At the PBEsol level, the (001) surface of WNi8 in I4/mmm (7.1 Å film) shows a density of states N(E) averaged over approximately E_F ± 0.2 eV of 1.559 states/eV per atom.
According to optB88-vdW, Sr2InAs2 in Cmc21, orthorhombic (remark: doubtful) has a density of states N(E) averaged over approximately E_F ± 0.2 eV of 0.315 states/eV per atom.
At the PBEsol level, a (110)-oriented surface of CuPtSb in F-43m, cubic (12.9 Å film) shows a density of states N(E) averaged over approximately E_F ± 0.2 eV of 0.486 states/eV per atom.
According to HSE06, a (10-10)-oriented surface of Zr2V3Ir in P63/mmc, hexagonal (8.9 Å film) has a density of states N(E) averaged over approximately E_F ± 0.2 eV of 0.803 states/eV per atom.
Experiment gives HfZrB4 (alloy, P6/mmm) a Young's modulus of 528.2 GPa (98% dense, micro-indentation). According to PBEsol, HfZrB4 in P6/mmm, hexagonal has a density of states N(E) averaged over approximately E_F ± 0.2 eV of 0.108 states/eV per atom, a G_VRH of 248.5 GPa, a Young's modulus (Voigt–Reuss–Hill average) of 563.3 GPa, an elastic stiffness coefficient c11 of 602.9 GPa, an elastic stiffness coefficient c12 of 64.87 GPa and an elastic stiffness coefficient c13 of 127.7 GPa.
According to r2SCAN, a (100) film of Au2Ag3 (about 10 Å thick, with Zn for the outermost Ag) has a density of states N(E) averaged over approximately E_F ± 0.2 eV of 0.302 states/eV per atom.
According to GAM, FeCo2Al3 in P4/mmm, tetragonal has a density of states N(E) averaged over approximately E_F ± 0.2 eV of 0.625 states/eV per atom, a degree of spin polarisation around E_F of -57.18 % and a largest single-site spin moment (m_max) of 0.932 μ_B.
At the PBEsol level, a (110)-oriented film of MgZrZn2 (about 9 Å thick, with Li for the outermost Mg) shows a density of states N(E) averaged over approximately E_F ± 0.2 eV of 0.643 states/eV per atom.